With B3LYP, we obtain for marcasite-type OsP₂ a calculated VBM–CBM gap of 1.7 eV. Experimentally, it has an optical gap of 1.2 eV (ceramic, 298 K, diffuse reflectance). Calculations on L12 FePd₃ (Pm3̄m) with r²SCAN yield a formation enthalpy of -0.2 eV per atom. Experimentally, FePd3 (Pm-3m) has a formation enthalpy of -0.1658 eV/atom (high-temperature direct synthesis calorimetry). With r2SCANh, we obtain for Ba2 Ga1 Se4 (P2₁/c) a cell parameter a of 13.291 Å, a cell parameter along the b axis of 6.471 Å, a c of 20.879 Å and an angle β between lattice vectors a and c of 104.34 degrees. As measured, Ba2 Ga1 Se4 (P21/c) has a = 13.239, b = 6.431, c = 20.643 Å (single crystal, single-crystal X-ray diffraction, on the paper's own axes). Calculations on Ba1 In2 La2 Se7 (Pbam) (r2SCAN+rVV10 optimized structure) with an optimally tuned hybrid with spin-orbit coupling yield a calculated Eg^dir of 1.76 eV. With r2SCAN with independent particles and HSE06's gap, we obtain for rock-salt MgS (Fm-3m) (on the r2SCAN structure) a clamped-ion dielectric permittivity ε(∞) of 5.05. Measurements on MgS (Fm-3m) find an electronic permittivity of 5.11 (rock-salt). Calculations on delafossite LaCuO₂ (R3̄m) with r²SCAN yield a highest Γ-point phonon frequency including LO-TO splitting of 700 cm-1. Calculations on Ga4 Mn1 (Im3̄m) with r²SCAN yield a formation enthalpy of -0.1 eV per atom. Calculations on spinel CdIn₂O₄ (Fd3̄m) (using the r²SCAN-relaxed structure) with HSE06 yield a calculated VBM–CBM gap of 2.5 eV. With optB88-vdW, we obtain for spinel Na₂WO₄ a cell parameter a of 9.132 Å. As measured, it has a = 9.13 Å (298 K, diffraction). Calculations on Au1 I1 (P4₂/ncm) with r²SCAN yield a cell parameter a of 4.381 Å and a c of 14.412 Å. As measured, Au1 I1 (P42/ncm) has a = 4.35, c = 13.73 Å (tetragonal, powder). With vdW-DF2, we obtain for CuNb3O8 (P21/c) a volume per atom of 13 Å3/atom. Experiment gives CuNb3O8 (P21/c) a volume of 11.67 Å³/atom (diffraction). Calculations on orthorhombic Ca₂Ge with HSE06 yield a calculated VBM–CBM gap of 0.8 eV. Calculations on ordered In₀.₅Al₀.₅P (I4̄2d) with vdW-DF-cx yield a calculated VBM–CBM gap of 1.6 eV. In the lab, In0.5Al0.5P (alloy, F-43m) shows a smallest direct gap of 2.61 eV (film, 6e+17 carriers per cm³, p-type cladding layer in laser structure, photoreflectance). With diffusion Monte Carlo, we obtain for half-Heusler TiNiSn (F4̄3m) (using the r²SCAN-relaxed structure) an energy required to separate the solid into free neutral atoms of 4.18 eV per atom. Calculations on NaB15 (Imma) with PBE+D3 yield a cell parameter a of 5.798 Å, a cell parameter along the b axis of 10.224 Å and a c of 8.344 Å. Measurements on it find a = 5.847, b = 10.298, c = 8.415 Å (diffraction, on the paper's own axes). Calculations on Al20 La1 V2 (Fd3̄m) with LDA yield a formation enthalpy of -0.2 eV per atom. Calculations on vacancy-ordered double perovskite Cs₂TeI₆ with RPBE yield a volume per atom of 58 Å3/atom. With PBEsol, we obtain for rock-salt BaSe a clamped-ion dielectric permittivity ε(∞) of 5.49. Measurements on BaSe (Fm-3m) find an electronic permittivity of 4.97 (rock-salt). With r2SCAN0, we obtain for antifluorite Li₂Se a formation enthalpy of -1.5 eV per atom. Experimentally, it has a formation enthalpy of -420.1 kJ/mol (298 K). With RPBE, we obtain for corundum-type Co₄Nb₂O₉ (remark: in its own antiferromagnetic order) a magnetization M of 0.0 μ_B/atom. Calculations on skutterudite CoSb₃ with PBE+U yield a vL of 4.62 km s⁻¹, a transverse sound velocity vt of 2.77 km s⁻¹ and a Debye temperature (ΘD) of 317 K. When it is measured, the longitudinal speed of sound is 4.59 km/s, the transverse speed of sound is 2.8 km/s (skutterudite, 298 K, 95% dense) and the Debye temperature is 307 K (from the speed of sound). Calculations on B1 LuN with optB86b-vdW yield a cell parameter a of 4.733 Å. In the lab, it shows a = 4.76 Å. Calculations on CeS (Fm-3m) with BEEF-vdW (remark: in its own antiferromagnetic order) yield a magnetization M of 0.0 μ_B/atom. Calculations on chalcopyrite CdGeP₂ with OFR2 yield a formation enthalpy of -0.1 eV per atom. When CdGeP2 (I-42d) is measured, the formation enthalpy is -97.2 kJ/mol.